According to HSE06, InBa2O3Br (P4/nmm) has a calculated smallest direct gap of 3.803 eV. According to LDA, the scandium gallium fluoride ScGaF6 (R-3) (remark: doubtful) has a hole eff. mass (directional harmonic avg.) of 9.316 m₀. According to r2SCAN, the manganese lead oxide MnPbO3 (R-3) has an atomic volume of 15.8 Å³ per atom. In the lab, unstrained TiS2 (C6, P-3m1) shows an optical gap of 0.7 eV (298 K, Ti1+xS2, x near 0). According to PBEsol, cubic titanium disulphide (biaxially strained by -0.75% in the (110) plane) has a calculated band gap of 0.00 eV. According to PBEsol, ordered MgSe0.25Te0.75 (R3m) has a calculated band gap of 1.89 eV. According to AM05, ordered ZnS0.5Se0.5 (P3m1) (uniaxially strained by +0.75% along [0001]) has a strain energy per atom of 0.381 meV atom⁻¹ and a σ (uniaxial, tension positive) of 0.734 GPa. According to Stillinger-Weber (force field), ordered ZnS0.8Te0.2 (Imm2) has a GH of 31.17 GPa, a Hill-averaged Young's modulus of 83.80 GPa, a highest Γ-point phonon frequency of the simulation cell of 457.2 cm^-1, a VRH Poisson's ratio of 0.344, a speed of sound (longitudinal, polycrystalline) of 5.422 km/s and a polycrystalline transverse sound velocity of 2.644 km/s. According to PBEsol, the magnesium lanthanum bismuth oxide Mg2LaBiO6 (R-3) has a B0 of 126 GPa. At the HSE06 level, Cd3ZnS3Se (P3m1) (at a pressure of 1 GPa) shows a calculated smallest direct gap of 1.750 eV. At the PBEsol level, the beryllium mercury sulfide BeHgS2 (P-4m2) shows a B0 of 77 GPa. When ZrO2 (P21/c) is measured, the band gap is 5.83 eV (monoclinic, direct). At the HSE06 level, monoclinic zirconium(IV) oxide (P2_1/c) shows a calculated band gap of 5.17 eV. At the r2SCAN level, BaAg2InSn (Imm2) shows a density of 7.132 g/cc, an average nearest-neighbor distance ⟨dNN⟩ of 2.953 Å, a unit cell dimension a of 4.830 Å, a cell parameter along the b axis of 4.936 Å, a c-axis lattice parameter of 11.46 Å and an average of the 5 shortest interatomic distances from the In site of 2.861 Å. According to PET-OMat-S (machine-learned potential), intermetallic Hf2RuNi (P4/mmm) has an enthalpy of formation of -0.58 eV/atom. At the PBEsol level, Ta2Si (I4/mcm) (-1.5% biaxial strain in the (001) plane) shows a density of states N(E) averaged over approximately EF ± 0.2 eV of 0.528 states/eV per atom and an average in-plane normal stress (+ tensile, − compressive) of -5.402 GPa. At the rev-vdW-DF2 level, intermetallic Y3AgGa2 (P4/mmm) shows a density of states N(E) averaged over approximately EF ± 0.2 eV of 0.729 states/eV per atom. According to LDA, K2AgSb (Cmcm) (-2.25% uniaxial strain along [100], other dimensions held) has a calculated smallest direct gap of 1.198 eV. According to HSE06, intermetallic Pt5Au (P4/mmm) (at a pressure of 15 GPa) has a density of states N(E) averaged over approximately EF ± 0.2 eV of 0.653 states/eV per atom. According to SevenNet-0 (machine-learned potential), the cesium magnesium bismuth bromide CsMgBiBr6 (P312) (remark: without LO-TO splitting) has a highest optical phonon frequency at Γ of 187 cm^-1. At the r2SCAN level, B4 magnesium selenide (biaxially strained by -2.4% in the (10-10) plane) (remark: without LO-TO splitting) shows a highest optical phonon frequency at Γ of 305 cm^-1. At the PBEsol level, KAgSe (P4/nmm) (+1.8% shear strain between [001] and [110]) shows a lowest zone-centre optic mode frequency (negative when imaginary) of 43.37 cm^-1. At the HSE06 level, IrCuAl4 (R-3m) shows an atomic volume of 16.5 Å³ per atom. At the MACE-MPA-0 (machine-learned potential) level, BaMg2Cu2 (I4/mmm) shows an elastic stiffness constant C44 of 22.66 GPa, a VRH Poisson's ratio of 0.288, a speed of sound (longitudinal, polycrystalline) of 3.664 km/s, a polycrystalline transverse sound velocity of 2.000 km/s and a Debye temperature from elastic constants of 230.3 K. According to TM, ordered LaAs0.5Sb0.5 (P4/mmm) has an atomic volume of 31.6 Å³ per atom. According to PET-OMAD-S (machine-learned potential), the lutetium copper germanide LuCuGe (P6_3/mmc) has an atomic volume of 17.5 Å³ per atom. According to PET-MAD-S 1.6 (machine-learned potential), InGa2Sb3 (Cmc21) has a Debye temperature from elastic constants of 228.4 K. At the PET-OMat-S (machine-learned potential) level, ordered Ta0.5Nb0.5Au (P4/mmm) shows an elastic stiffness constant C44 of 112.2 GPa, a VRH Poisson's ratio of 0.324, a speed of sound (longitudinal, polycrystalline) of 4.202 km/s, a polycrystalline transverse sound velocity of 2.143 km/s and a Debye temperature from elastic constants of 274.5 K. At the r2SCAN-L level, V2CO (P4/mmm) (remark: not the ground state; doubtful) shows a magnetization M of 0.26 μ_B/atom. At the PBEsol level, intermetallic Mg5Zn (R32) shows an intrinsic resistivity at 300 K of 7.2 micro-ohm cm. According to rVV10, HfMoSe3Te (P3m1) has a lowest zone-centre optic mode frequency (negative when imaginary) of 18.98 cm^-1. According to MACE-MPA-0 (machine-learned potential), InGaP2 (Cm) has a lowest zone-centre optic mode frequency (negative when imaginary) of 61.99 cm^-1. Experiment gives TaIr (Pmma) a volume of 15.47 Å³/atom (diffraction). At the HSE06 level, intermetallic TaIr (Cmcm) shows an atomic volume of 16.4 Å³ per atom. According to rVV10, ZrPt2S2Se4 (P3m1) has an elastic stiffness constant C33 of 40.12 GPa, an elastic stiffness constant C44 of 17.69 GPa and a VRH Poisson's ratio of 0.247.